Simulation summary

strontium stannate (SrSnO3) (space group Pm-3m), constrained to the SrRuO3 lattice by MACE-MPA-0 (machine-learned potential) -> K_0 227 GPa
CoFeNiRe (space group Pmmm) by SevenNet-0 (machine-learned potential) (remark: not the ground state) -> K_0 250 GPa
In3LiPt2 (space group R3m) by PET-OMat-S (machine-learned potential) -> K_0 75 GPa
Sb2Te3 (space group R-3m) by PBE+D3(BJ) -> K_0 41 GPa [measured: bulk modulus 44.8 GPa (single crystal)]
L10 FePd (space group P4/mmm) by DFT-PBEsol -> K_0 197 GPa
Ba2Co3LaO7 (space group Pmmm) by PET-OMat-S (machine-learned potential) -> K_0 106 GPa
B1 yttrium arsenide, constrained to the YP lattice by rev-vdW-DF2 -> K_0 108 GPa
MoN5W4 (space group P-6m2) by PET-OMAD-S (machine-learned potential) -> K_0 353 GPa
AlAsIn4Sb4 (space group Imm2) by PET-OMat-S (machine-learned potential) -> K_0 41 GPa
CaCdGeP2 (space group P6_3mc) by DFT-PBEsol -> K_0 54 GPa
BiNaSeTe (space group P3m1) by PET-OMat-S (machine-learned potential) -> K_0 17 GPa
HgPbTe4Zn2 (space group Cm) by PET-OMat-S (machine-learned potential) -> K_0 23 GPa
lithium antimonide (Li3Sb) (space group Fm-3m) by DFT (LDA) -> K_0 38 GPa
NbSe8TaTi2 (space group C2/m) by SevenNet-0 (machine-learned potential) -> K_0 49 GPa
ZrOS (space group P-4m2) by MACE-MPA-0 (machine-learned potential) (remark: doubtful: the cell is unstable against strain in DFT) -> K_0 46 GPa
AgAl6Co3Ni2 (space group P-3m1) by PET-OMat-S (machine-learned potential) -> K_0 146 GPa
Mo4S3Se4Te (space group Pm) by PET-OMAD-S+D3(BJ) (machine-learned potential) -> K_0 75 GPa
NbO6Pb2Zr (space group Fm-3m) by MACE-MPA-0 (machine-learned potential) -> K_0 158 GPa
V3Te4 (space group P63/m) by MACE-MPA-0 (machine-learned potential) (remark: doubtful: it relaxed to a cell whose proportions differ from the given one's by over 8%) -> K_0 30 GPa
Ag3Ni (space group Pm-3m), constrained to the PtAg3 lattice by DFT-PBE -> K_0 76 GPa
GaInS2 (space group P-6m2) by r2SCAN+D3(BJ) -> K_0 34 GPa
Al3Cu (space group P4/mmm) by EAM (force field) -> K_0 95 GPa
rock-salt strontium telluride by SevenNet-l3i5+D3(BJ) (machine-learned potential) -> K_0 37 GPa [measured: bulk modulus 39.5 GPa (powder)]
Al3As2P (space group Imm2) by MACE-MPA-0 (machine-learned potential) -> K_0 89 GPa